Calculated properties

Within r²SCAN, CrFeMn2O6 (R3, No. 146) is found to have a formation energy per atom of -2.03 eV atom⁻¹.
Cs4Mn5Fe3As8 (C222) was studied in r²SCAN, where its formation energy per atom equals -0.56 eV atom⁻¹.
WNbS4 (Pm, No. 6) was studied in r²SCAN+rVV10, where its formation energy per atom equals -1.06 eV atom⁻¹.
USc3N4 (I4/mmm, No. 139) was studied in r²SCAN, where its formation energy per atom equals -1.97 eV atom⁻¹.
Co15Fe2Y2 (R-3m, No. 166) was studied in r²SCAN, where its formation energy per atom equals -0.09 eV atom⁻¹.
Ti2CoO4 (C2/m, No. 12) was studied in r²SCAN+U, where its formation energy per atom equals -2.64 eV atom⁻¹.
PdNi2Br6 (C2/m, No. 12) was studied in r²SCAN+rVV10, where its formation energy per atom equals -0.57 eV atom⁻¹.
MnAgF4 (P2_1/c, No. 14) was studied in r²SCAN, where its formation energy per atom equals -2.32 eV atom⁻¹.
ScSeF (I4/m, No. 87) was studied in r²SCAN, where its formation energy per atom equals -2.85 eV atom⁻¹.
Within r²SCAN+D4, Li2(H2PO4)2·H2O (P1, No. 1) is found to have a formation energy per atom of -1.79 eV atom⁻¹.
GaZnLa (P6_3/mmc, No. 194) was studied in r²SCAN, where its formation energy per atom equals -0.61 eV atom⁻¹.
Within PBE, Au2LiAs (C2, No. 5) is found to have a formation energy per atom of -0.33 eV atom⁻¹.
Within r²SCAN, Cs9I7 (C2/m, No. 12) is found to have a formation energy per atom of -1.52 eV atom⁻¹.
KYS2O8 (P-3m1, No. 164) was studied in HSE06, where its formation energy per atom equals -2.18 eV atom⁻¹.
SnHgTl2Te4 (I-42m, No. 121) was studied in r²SCAN, where its formation energy per atom equals -0.30 eV atom⁻¹.
BiCoTi (F-43m, No. 216) was studied in r²SCAN, where its formation energy per atom equals -0.27 eV atom⁻¹.
AlTl2LiCl6 (Fm-3m, No. 225) was studied in r²SCAN+rVV10, where its formation energy per atom equals -1.68 eV atom⁻¹.
B2SeS (R-3m) was studied in r²SCAN+rVV10, where its formation energy per atom equals -0.33 eV atom⁻¹.
Within r²SCAN, Ga2NaH7 (C2, No. 5) is found to have a formation energy per atom of -0.04 eV atom⁻¹.
SrSi2 (P6_3/mmc, No. 194) was studied in r²SCAN, where its formation energy per atom equals -0.38 eV atom⁻¹. Measurements on SrSi2 (I41/amd) find a formation enthalpy of -120.9 kJ/mol, or -0.4177 eV/atom (298 K, Knudsen effusion mass spectrometry and weight loss).
Within r²SCAN+rVV10, CsAuCl3 (P-421c) is found to have a formation energy per atom of -1.25 eV atom⁻¹.
Cu2LiS2 (P3m1, No. 156) was studied in r²SCAN, where its formation energy per atom equals -0.61 eV atom⁻¹.
Within r²SCAN, OsO3 (Pm-3m) is found to have a formation energy per atom of -1.05 eV atom⁻¹.
Within HSE06, NaCaRe3O12 (P63/m) is found to have a formation energy per atom of -1.93 eV atom⁻¹.